{"compound": "KAgO₂", "space_group": "C2/c", "system": "biaxially strained by +1.5% in the (001) plane", "method": "PBEsol", "volume [Å³ per atom]": 20.0}
{"compound": "GaSb₃Se₄Te₂", "space_group": "R3m", "method": "r2SCAN+rVV10", "remark": "without LO-TO splitting", "highest zone-center phonon [cm⁻¹]": 205}
{"compound": "Hf₄Si₂AsPTe₄", "space_group": "I-42m", "method": "HSE06+D3(BJ)", "volume [Å³ per atom]": 20.8}
{"compound": "BaLaNi₂As₂", "space_group": "P-3m1", "method": "r²SCAN", "phonon-limited resistivity at 300 K [μΩ cm]": 24.6}
{"compound": "TiCu₂Ir", "space_group": "Fm-3m", "method": "PBEsol+SOC", "density of states within about 0.2 eV of the Fermi level [states/eV per atom]": 1.289, "mean Fermi velocity [10⁵ m/s]": 2.140}
{"compound": "LiAsCO", "space_group": "Cmcm", "method": "DSH", "calculated smallest direct gap [eV]": 3.954}
{"compound": "In₂GaAlN₄", "space_group": "P-42m", "method": "r²SCAN", "calculated band gap [eV]": 1.17}
{"compound": "MgMn₂Au₂Sn", "space_group": "Imm2", "method": "AM05", "remark": "not the ground state", "density of states within about 0.4 eV of the Fermi level [states/eV per atom]": 0.711, "spin polarisation near the Fermi level [%]": -47.94, "largest spin moment on one atom [μB]": 3.732}
{"compound": "RhCu₂Al₃", "space_group": "P4/mmm", "method": "LDA", "formation energy [eV per atom]": -0.51}
{"compound": "Tl3TeI", "space_group": "C2/m", "method": "r2SCAN+rVV10", "mean distance from the I site to its 5 nearest neighbours [Å]": 3.542}
{"compound": "dicesium selenide (Cs₂Se)", "space_group": "Fm-3m", "system": "with the lattice vectors of Cs₂S", "method": "HSE06", "calculated smallest direct gap [eV]": 3.467}
{"compound": "V2Sn", "space_group": "I4/mmm", "method": "PBEsol", "phonon-limited resistivity at 300 K [μΩ cm]": 22.0}
{"compound": "InSbSe₃", "space_group": "Cm", "method": "HSE06+D3(BJ)", "calculated band gap [eV]": 0.71, "measured": "InSbSe3 (α, orthorhombic): band gap 1.1 eV"}
{"compound": "Sn3Ge5", "space_group": "Amm2", "method": "GFN1-xTB (tight binding)", "volume [Å³ per atom]": 26.3}
{"compound": "Ti₅Ru", "space_group": "Cmmm", "system": "+2% [100] uniaxial strain", "method": "TM", "density of states within about 0.2 eV of the Fermi level [states/eV per atom]": 1.218}
{"compound": "Mg2ZrCu", "space_group": "P4/mmm", "method": "HSE06", "remark": "doubtful: it includes the strain energy of another functional's geometry", "formation energy [eV per atom]": 0.02}
{"compound": "Cd₂BaP₂", "space_group": "I4/mmm", "method": "MN15", "calculated smallest direct gap [eV]": 1.887, "measured": "Cd2BaP2 (P-3m1): band gap 1.51 eV (extrapolated with Varshni's formula, for 0 K, by photoluminescence)"}
{"compound": "ZrPtSi₂", "space_group": "R-3m", "method": "MS2", "density of states within about 0.2 eV of the Fermi level [states/eV per atom]": 0.234, "mean Fermi velocity [10⁵ m/s]": 6.001}
{"compound": "RhPdZnAl", "space_group": "P4mm", "method": "HISS", "lowest optical phonon at the zone centre (negative if imaginary) [cm⁻¹]": 126.0}
{"compound": "Sr₂PdPtH₈", "space_group": "C2/m", "method": "r²SCAN", "calculated smallest direct gap [eV]": 2.382}
{"compound": "copper indium ditelluride (CuInTe₂)", "space_group": "R3m", "method": "PBEsol", "calculated band gap [eV]": 0.00, "measured": "CuInTe2 (I-42d): band gap 1.06 eV"}
{"compound": "TaNiAs", "space_group": "P-62m", "method": "MACE-MPA-0 (machine-learned potential)", "remark": "without LO-TO splitting", "highest zone-center phonon [cm⁻¹]": 246}
{"compound": "MnAu₅", "space_group": "P-62m", "method": "HSE06", "elastic constant C13 [GPa]": 96.12, "elastic constant C33 [GPa]": 203.2, "elastic constant C44 [GPa]": 21.43, "largest spin moment on one atom [μB]": 4.616, "Poisson's ratio (Hill average)": 0.396, "longitudinal speed of sound in a polycrystal [km/s]": 3.240}
{"compound": "Y₄CS₃", "space_group": "I4/mmm", "method": "PET-OMAD-S (machine-learned potential)", "remark": "without LO-TO splitting", "highest zone-center phonon [cm⁻¹]": 460}
{"compound": "CrGe₂", "space_group": "I4/mmm", "method": "SevenNet-0 (machine-learned potential)", "volume [Å³ per atom]": 14.5}
{"compound": "indium gallium zinc oxide (InGaZnO₄)", "space_group": "R3m", "method": "PBEsol", "remark": "without LO-TO splitting", "highest zone-center phonon [cm⁻¹]": 626}
{"compound": "Ag₂In", "space_group": "Cmcm", "method": "r²SCAN", "lattice constant a [Å]": 8.977, "lattice constant b [Å]": 5.207, "lattice constant c [Å]": 4.861, "density [g/cm³]": 9.663, "mean distance to the nearest neighbour [Å]": 2.938, "mean distance from In to its 12 nearest neighbours [Å]": 3.007}
{"compound": "CdHf3N4", "space_group": "Pm-3m", "method": "HSE06", "remark": "doubtful: it includes the strain energy of another functional's geometry", "formation energy [eV per atom]": -1.30}
{"compound": "LaIn₂BiTe₃S", "space_group": "Pm", "method": "PBEsol", "elastic Debye temperature [K]": 147.0}
{"compound": "CsCl-type caesium iodide", "space_group": "Pm-3m", "system": "under an applied pressure of 0.5 GPa", "method": "PBEsol", "shear modulus (Hill average) [GPa]": 9.23, "Young's modulus (Hill average) [GPa]": 23.08, "elastic constant C11 [GPa]": 27.89, "elastic constant C12 [GPa]": 9.19, "elastic constant C44 [GPa]": 9.14, "measured": "CsI (CsCl type, Pm-3m) at ambient pressure: shear modulus 7.3 GPa, C11 24.46 GPa (single crystal, 298 K), C12 6.61 GPa (single crystal, 298 K); CsI (cubic, Pm-3m) at ambient pressure: Young's modulus 18 GPa (293 K, polycrystal average from single-crystal data), C44 6.31 GPa (single crystal, 298 K)"}
{"compound": "PtRhCuAl", "space_group": "P42/mmc", "method": "PBEsol", "calculated band gap [eV]": 0.00}
{"compound": "Ag3PS4", "space_group": "Pmn21", "system": "+1% biaxial strain in the (001) plane", "method": "CHGNet 0.3.0 (machine-learned potential)", "volume [Å³ per atom]": 22.3, "measured": "unstrained Ag3PS4 (Pmn21): volume 21.32 Å³/atom (diffraction)"}